[PBEsol] Ba4PtAu [#12]: formation energy from the elements = -0.55 eV/atom
[HSE06] Pb2AlTaO6 [P4/mmm], on the lattice of Pb2FeTaO6: strong optical absorption onset E_onset at 10 μm⁻¹ = 4.323 eV, reflectivity at 589 nm = 17.52 %, refractive index at 589 nm = 2.440, extinction coefficient at 589 nm = 0.000, refractive index at 193 nm = 2.280, extinction coefficient at 193 nm = 1.821
[r2SCAN+D3(BJ)] N2O [Pnma] (remark: doubtful): hole effective mass (harmonic mean over directions) = 7.226 m_e
[HSE06+D3] AuAsS [Pca21], +3% biaxial strain in the (001) plane: a = 8.277 Å, b = 5.974 Å, c-axis length = 5.593 Å, calculated density = 7.300 g cm⁻³, mean NN distance = 2.312 Å, min. As–1NN distance = 2.263 Å
[SCC-DFTB+LJ (tight binding)] C26H26S2 [#2], under 3 GPa pressure: hole effective mass (harmonic mean over directions) = 3.078 m_e
[mBEEF] CaRhFeAsP [Imm2]: formation energy from the elements = -0.77 eV/atom
[MACE-MPA-0 (machine-learned potential)] Ti4MnCu3 [#123]: formation energy from the elements = -0.14 eV/atom
[B3PW91] AgHSe [Cc]: theoretical minimum direct band gap = 1.887 eV, median of the optical transition energies = 5.818 eV
[HSE06] SnInBiTe4, freestanding sheet (remark: doubtful: it includes the strain energy of another functional's geometry): formation energy from the elements = -0.28 eV/atom
[r2SCAN+D3(BJ)] GaAlNBi [#31], +2.4% biaxial strain parallel to (010): largest N–ligand distance in the first coordination shell = 2.010 Å, strain component in the direction normal to (010) = -1.623 %
[B3PW91] CaFeOTe [#11]: magnetization M = 0.00 μB/atom
[SevenNet-l3i5 (machine-learned potential)] AlB2N2P [#44]: formation energy from the elements = -0.56 eV/atom
[HSE06] Cs4Au2PBi [Amm2]: bulk modulus B_0 = 15 GPa
[EAM (force field)] FeCoAl2 [#123]: mean atomic volume = 13.2 Å³ per atom
[TPSS] TiNi4Al5 [#123], +1% biaxial strain parallel to (001): mean atomic volume = 12.7 Å³ per atom
[PBEsol+DMFT] MnCoNbSi2 [#119], fixed MnCoZrSi2 cell: maximum long-time d-shell magnetic moment in the paramagnetic phase = 1.550 μB, maximum equal-time d-shell moment = 2.317 μB, mass enhancement factor = 2.918
[PBEsol] Zr4P [Pm-3m] (remark: without LO-TO splitting): highest-frequency Γ mode without LO–TO splitting = 511 cm^-1
[PBE0] PbGe2Cl6 [#12], -1% [100] uniaxial strain: theoretical minimum direct band gap = 4.390 eV
[PBEsol] LiMgPtAs [#216]: lowest ω_opt(Γ) (< 0 if imaginary) = 58.04 cm^-1
[PET-OMat-S (machine-learned potential)] CdTiCl6 [#148]: single-crystal elastic constant C44 = 14.86 GPa, Poisson's ratio (Voigt–Reuss–Hill average) = 0.225, polycrystalline P-wave velocity = 3.447 km/s, speed of sound (shear waves, polycrystal) = 2.054 km/s, Debye temperature from elastic constants = 231.5 K
[MS0] B2 TiNi [Pm-3m]: mean atomic volume = 13.2 Å³ per atom [experiment: TiNi (P21/m): volume = 13.68 Å³/atom (diffraction)]
[PBEsol] VCu2Ge [I4/mmm], -2% uniaxial strain along [110]: mean atomic volume = 12.6 Å³ per atom
[M06-SX] CuP2VS6 [#13] (remark: not the ground state): magnetization M = 0.20 μB/atom
[r²SCAN] Nb4Ir3Pt [#10], under 7.5 GPa pressure: largest Pt–ligand distance in the first coordination shell = 2.826 Å, change in cell volume = -2.604 %